optB88-vdW predicts that Sr6GaP5 (P63/mcm) has a directional harmonic mean hole mass ⟨1/m_h*⟩⁻¹ of 0.957 m_e. r2SCAN+rVV10 gives ordered In0.5Ga0.5Se0.25Te0.75 (Fmm2) (ε_biax = +3% in the (100) plane, all other strains zero) a directional harmonic mean hole mass ⟨1/m_h*⟩⁻¹ of 0.436 m_e. DFT (PBE) gives Cd2ZnSeTe2 (P3m1) (+0.75% biaxial strain in the (0001) plane) a directional harmonic mean hole mass ⟨1/m_h*⟩⁻¹ of 0.155 m_e, an E(ε) − E(0) of 0.756 meV/atom and a mean biaxial stress (tension positive) of 0.500 GPa. DFT (PBE) gives YScGaN3 (Cm) a directional harmonic mean hole mass ⟨1/m_h*⟩⁻¹ of 0.365 m_e. DFT (PBEsol) predicts that Sc2ZnGeO6 (P-6m2) has a directional harmonic mean hole mass ⟨1/m_h*⟩⁻¹ of 0.890 m_e. WC gives Li8ZrO6 (R-3) (P = 9 GPa) a directional harmonic mean hole mass ⟨1/m_h*⟩⁻¹ of 1.259 m_e. DFT-LDA predicts that spinel germanium nitride (remark: doubtful) has a directional harmonic mean hole mass ⟨1/m_h*⟩⁻¹ of 0.756 m_e. DFT-LDA predicts that H4NF (P63mc) (remark: doubtful) has a directional harmonic mean hole mass ⟨1/m_h*⟩⁻¹ of 5.579 m_e. DFT-LDA gives ordered CdS0.5Se0.5 (P3m1) ((10-10) biaxial strain, ε = +1.6%) (remark: doubtful: the gap is so narrow that the bands may be inverted) a directional harmonic mean hole mass ⟨1/m_h*⟩⁻¹ of 0.146 m_e. DFT (PBE) predicts that LiPbI3 (lithium lead iodide) (Pm-3m) has a directional harmonic mean hole mass ⟨1/m_h*⟩⁻¹ of 0.143 m_e, a G_VRH of 5.02 GPa, an isotropic Young's modulus in the Voigt–Reuss–Hill (VRH) scheme of 13.53 GPa, a C11 of 36.62 GPa and a C12 of 4.01 GPa. r2SCAN+rVV10 gives SrSc2B2O7 (R32) (remark: doubtful) a directional harmonic mean hole mass ⟨1/m_h*⟩⁻¹ of 4.845 m_e. DFT (PBE) predicts that Na4AgCl5 (Immm) (remark: doubtful) has a directional harmonic mean hole mass ⟨1/m_h*⟩⁻¹ of 1.562 m_e. DFT (PBE) gives GaAlO3 (Cm) (remark: doubtful) a directional harmonic mean hole mass ⟨1/m_h*⟩⁻¹ of 4.080 m_e. PBE+D3(BJ) gives HfSnS4 (P3m1) ((0001) biaxial strain, ε = +1%) a directional harmonic mean hole mass ⟨1/m_h*⟩⁻¹ of 0.790 m_e, an E(ε) − E(0) of 1.975 meV/atom and a mean biaxial stress (tension positive) of 1.527 GPa. vdW-DF gives ordered W0.5Mo0.5S2 (P-6m2) a directional harmonic mean hole mass ⟨1/m_h*⟩⁻¹ of 0.848 m_e. DFT (PBEsol) predicts that Ag2GaAlS4 (Aem2) (remark: doubtful) has a directional harmonic mean hole mass ⟨1/m_h*⟩⁻¹ of 0.885 m_e. DFT (PBEsol) gives ZrGeSi2O8 (P1) (remark: doubtful) a directional harmonic mean hole mass ⟨1/m_h*⟩⁻¹ of 7.847 m_e. WC gives Cu2AlGaO4 (P-3m1) (remark: doubtful) a directional harmonic mean hole mass ⟨1/m_h*⟩⁻¹ of 4.014 m_e. DFT (PBEsol) gives hexagonal zinc sulfide a directional harmonic mean hole mass ⟨1/m_h*⟩⁻¹ of 0.437 m_e. In the lab, it shows a hole mass of 0.49 m_e (in the basal plane, top). rev-vdW-DF2 predicts that MnI2 (manganese(II) iodide) (C2/m) (+1.2% [010] uniaxial strain) has a directional harmonic mean hole mass ⟨1/m_h*⟩⁻¹ of 0.679 m_e, a largest atomic spin magnetic moment of 4.299 μB, an E(ε) − E(0) of 0.604 meV/atom and a uniaxial stress σ (positive in tension) of 0.502 GPa. Measurements on unstrained MnI2 (CdI2 type, P-3m1) find an ordered moment of 4.6 μB (for Mn, helimagnetic phase). DFT (PBE) predicts that AgLiCl2 (R-3m) has a directional harmonic mean hole mass ⟨1/m_h*⟩⁻¹ of 1.074 m_e. DFT (PBEsol) gives LuTaO4 (lutetium tantalate) (P-4m2) a directional harmonic mean hole mass ⟨1/m_h*⟩⁻¹ of 1.396 m_e. DFT (PBEsol) gives a sheet of BiSb3Se3Te3 (under an in-plane biaxial strain of +2.4%) a directional harmonic mean hole mass ⟨1/m_h*⟩⁻¹ of 0.722 m_e, an E(ε) − E(0) of 7.904 meV/atom and a mean normal membrane stress (tension positive) of 1.810 N/m. DFT (PBEsol) predicts that KAlZr2O6 (Amm2) (remark: doubtful) has a directional harmonic mean hole mass ⟨1/m_h*⟩⁻¹ of 2.442 m_e. PBE+D3(BJ) gives BiLaO3 (Pmm2) a directional harmonic mean hole mass ⟨1/m_h*⟩⁻¹ of 3.663 m_e. DFT (r2SCAN) gives Na4SnO3 (Cc) ((100) biaxial strain, ε = -0.8%) a directional harmonic mean hole mass ⟨1/m_h*⟩⁻¹ of 1.958 m_e, an E(ε) − E(0) of 0.414 meV/atom and a mean biaxial stress (tension positive) of -0.609 GPa. LAK predicts that In3AlN4 (Pm) (+1.5% biaxial strain in the (001) plane) has a directional harmonic mean hole mass ⟨1/m_h*⟩⁻¹ of 0.357 m_e. DFT (r2SCAN) gives ordered Ba0.5Sr0.5TiO3 (P4/mmm) (ε_biax = +3% in the (001) plane, all other strains zero) (remark: doubtful) a directional harmonic mean hole mass ⟨1/m_h*⟩⁻¹ of 1.210 m_e. DFT (PBE) predicts that CsAu2Cl3 (Cmcm) (remark: doubtful) has a directional harmonic mean hole mass ⟨1/m_h*⟩⁻¹ of 1.547 m_e. DFT (PBEsol) predicts that Pb2ZrSnO6 (P4/mmm) (remark: doubtful) has a directional harmonic mean hole mass ⟨1/m_h*⟩⁻¹ of 1.624 m_e. DFT (PBEsol) gives Ga2Al2SnO8 (C2/m) ((001) biaxial strain, ε = +2%) (remark: doubtful) a directional harmonic mean hole mass ⟨1/m_h*⟩⁻¹ of 2.946 m_e. DFT (PBE) predicts that Ba2ZrSnO6 (Fm-3m) (remark: doubtful) has a directional harmonic mean hole mass ⟨1/m_h*⟩⁻¹ of 1.194 m_e.